Simulation summary

r²SCAN gives a 2D form of NpSO₅ (under an in-plane biaxial strain of +2.4%) a maximum atom-resolved spin moment of 1.128 μ_B.
HISS predicts that CaCoF6 (R-3m) (on the lattice of BaCoF6) has a maximum atom-resolved spin moment of 3.685 μ_B.
MS1 gives InVSbF₆ (No. 143) (moments aligned in the same direction) a maximum atom-resolved spin moment of 2.664 μ_B.
LDA predicts that lead manganese tungstate (No. 12) (moments aligned in the same direction) has a maximum atom-resolved spin moment of 4.030 μ_B.
r²SCAN predicts that europium hydride chloride (No. 129) (-1% strain applied along the [110] axis) has a maximum atom-resolved spin moment of 6.801 μ_B, a strain-induced change in total energy of 0.447 meV atom⁻¹ and a stress along the uniaxial loading direction (positive for tension) of -0.776 GPa.
r2SCAN+rVV10 predicts that PtCoBa₂N (No. 123) (at a pressure of 4 GPa) has a maximum atom-resolved spin moment of 1.368 μ_B.
r2SCAN+D3(BJ) predicts that W2VS4Se2 (P3m1) (spins alternating (0001) planes) has a maximum atom-resolved spin moment of 1.024 μ_B.
SCAN predicts that CdCoF5 (Immm) (spins alternating (110) planes) has a maximum atom-resolved spin moment of 3.206 μ_B.
PBEsol+SOC predicts that NiInLi₂F₈ (No. 65) has a maximum atom-resolved spin moment of 0.794 μ_B and a highest atom-resolved orbital moment m_L in absolute value of 0.042 μ_B.
r²SCAN gives cerium gallate (No. 221) a maximum atom-resolved spin moment of 0.975 μ_B.
HISS gives V₂FeTeO₅ (No. 8) a maximum atom-resolved spin moment of 2.942 μ_B.
revPBE0 gives IrLa₆O₁₂ (No. 148) ((0001) biaxial strain, ε = +3%) a maximum atom-resolved spin moment of 1.762 μ_B and an optical transition energy (median) of 9.216 eV.
HSE06 predicts that NiMn₄InSe₈ (No. 216) (remark: doubtful) has a maximum atom-resolved spin moment of 4.164 μ_B.
HSE06 predicts that CrSBr (C2/m) has a maximum atom-resolved spin moment of 3.005 μ_B. Experimentally, CrSBr (orthorhombic FeOCl-type, Pmmn) has an ordered moment of 3.09 μB (for Cr, 1.8 K, neutron powder diffraction).
HSE06 gives RuSrTeO₆ (No. 149) a maximum atom-resolved spin moment of 1.338 μ_B.
HSE06 predicts that AgMnAuAsTe4 (I-4) has a maximum atom-resolved spin moment of 4.386 μ_B.
WC predicts that wolframite nickel tungstate (+4.5% strain applied along the [010] axis) has a maximum atom-resolved spin moment of 1.571 μ_B. Experimentally, NiWO4 (P2/c) has an ordered moment of 2.25 μB (for Ni, by neutron diffraction, on a single crystal).
LC-ωPBE predicts that TiAl₂MnO₆ (No. 146) ((0001) biaxial strain, ε = +0.5%) (remark: not the ground state) has a maximum atom-resolved spin moment of 4.322 μ_B.
HSE06 predicts that GaIrRuCr (No. 160) (-2% strain applied along the [11̄00] axis) (remark: doubtful: the result may have an error that comes from the set-up or the analysis) has a maximum atom-resolved spin moment of 2.624 μ_B.
PBEsol gives GdCsO₂ (No. 194) ((0001) biaxial strain, ε = +1.5%) a maximum atom-resolved spin moment of 6.772 μ_B, a strain-induced change in total energy of 5.104 meV atom⁻¹ and a mean in-plane normal stress in the tension-positive convention of 3.072 GPa.
PBEsol predicts that AlCrGaInO₆ (No. 146) (120° spin spiral) has a maximum atom-resolved spin moment of 2.318 μ_B and an energy relative to the ferromagnetically initialized state of -2.410 meV per Cr atom.
PBEsol predicts that Rh₂Y₅O₁₂ (No. 12) (at a pressure of 16 GPa) (remark: doubtful: the smearing may have much effect on the result) has a maximum atom-resolved spin moment of 0.486 μ_B.
HSEsol gives NiPd₅ (No. 189) a maximum atom-resolved spin moment of 1.261 μ_B.
HLE16 gives AgRuCa₂O₆ (No. 146) a maximum atom-resolved spin moment of 1.414 μ_B.
r2SCAN+rVV10 predicts that Mn₆Te₅S (No. 146) (+0.8% strain applied along the [112̄0] axis) has a maximum atom-resolved spin moment of 4.432 μ_B.
PBE0 gives M-gadolinium niobate (+2% strain applied along the [010] axis) a maximum atom-resolved spin moment of 6.939 μ_B.
TASK gives NbFeBiSrO₆ (No. 146) a maximum atom-resolved spin moment of 3.744 μ_B.
LDA predicts that Heusler Co₂MnSi ((111) biaxial strain, ε = +1%) has a maximum atom-resolved spin moment of 2.859 μ_B, a strain-induced change in total energy of 3.392 meV atom⁻¹ and a mean in-plane normal stress in the tension-positive convention of 5.175 GPa. When unstrained Co2MnSi (Heusler, Fm-3m) is measured, the ordered moment is 3.57 μB (for Mn).
LDA gives VMnCoS₄ (No. 8) (up-up-down spin configuration) a maximum atom-resolved spin moment of 0.000 μ_B.
LDA predicts that PtU (No. 63) (remark: doubtful: a label or description may not fit the structure that was computed) has a maximum atom-resolved spin moment of 0.406 μ_B.
AM05 predicts that copper manganese tin sulfide (No. 42) has a maximum atom-resolved spin moment of 4.108 μ_B. When Cu2MnSnS4 (I-42m) is measured, the ordered moment is 4.28 μB (for Mn, at 2 K, by neutron diffraction, on a single crystal).
HSE06+D3(BJ) predicts that W₃VSe₇Te (No. 156) has a maximum atom-resolved spin moment of 1.113 μ_B.